Computed values

- HgPd2F6 (space group #146): DFT (r2SCAN) atomic volume 16 Å³/atom
- cubic Ag2MoO4: DFT (PBE) E_f -1.2 eV/atom [expt.: formation enthalpy = -840.6 kJ/mol (298.15 K)]
- L10 PtHg: DFT (r2SCAN) mass density 18.67 g cm⁻³, signed distance to the hull of all other phases (positive above) 84 meV/atom, E_coh 3.08 eV/atom, total density of states (TDOS) at EF 0.24 per eV per atom
- LiMn4GaSe6 (space group #173): DFT (r2SCAN) mass density 4.34 g cm⁻³, signed distance to the hull of all other phases (positive above) 13 meV/atom, E_coh 3.67 eV/atom
- LiCuFe4O8 (space group #12): DFT (r2SCAN) magnetization M 0.1 μB per atom
- calcite LuBO3 (space group R-3c): PBEsol, at 300 K with vibrations finite-temperature volume V at room temperature (DFT-PBEsol, vibrations included) 11.27 Å³/atom [expt.: volume = 11.31 Å³/atom (diffraction)]
- BaTiS3 (space group #186): DFT (r2SCAN) E_f -1.9 eV/atom
- CsFeO(SeO3) (space group #4): DFT (PBE) E_f -1.3 eV/atom
- Ba2CaGaTe4I (space group Cmc21): HSE06 under pressure (with r²SCAN's cells and pressures) dE_g/d ln V of the lowest direct gap (HSE06) 0.70 eV
- Li2CuZrO4 (space group Cccm): DFT (r2SCAN) E_f -2.4 eV/atom
- RbKAuAs (space group P21/m): r²SCAN+rVV10 atomic volume 30 Å³/atom
- Ca2BeP2 (space group #57): r²SCAN+rVV10 computed bandgap energy 0.8 eV
- RuP3 (space group #2): hybrid DFT (HSE06) atomic volume 15 Å³/atom
- NiTcSb2O6 (space group #146): DFT (r2SCAN) magnetization M 0.0 μB per atom
- CdPoO3 (space group #198): hybrid DFT (HSE06) computed lowest direct bandgap 3.80 eV
- Cs2CrF5 (space group P4/mmm): r²SCAN+U largest atom-resolved magnetic moment 2.39 μB, saturation magnetisation μ_0M_s 0.00 T, energy of the lowest non-ferromagnetic order relative to the ferromagnetic state -10 meV per magnetic atom